First-principles data

1. SrMg3SiN4 (I41/a), on the r2SCAN structure: an optimally tuned hybrid with spin-orbit coupling theoretical band gap 4.29 eV [expt.: band gap = 3.9 eV]
2. CuCrO2 (R-3m): vdW-DF-cx, Reuss's bound, as under hydrostatic pressure bulk modulus 133 GPa [expt.: bulk modulus = 156.7 GPa (powder, high-pressure X-ray diffraction)]
3. CsCl-type caesium bromide (Pm$\bar{3}$m), on the r2SCAN+rVV10 structure: r²SCAN+rVV10 with independent particles and HSE06's gap, at long wavelengths refractive index 1.75, birefringence 0.000 [expt.: refractive index = 1.6984 (at 589.3 nm)]
4. tetragonal Sn$_{2}$Rh (I4/mcm): PBEsol lattice constant a 6.406 Å, lattice constant c 5.663 Å [expt.: a = 6.41, c = 5.656 Å (diffraction)]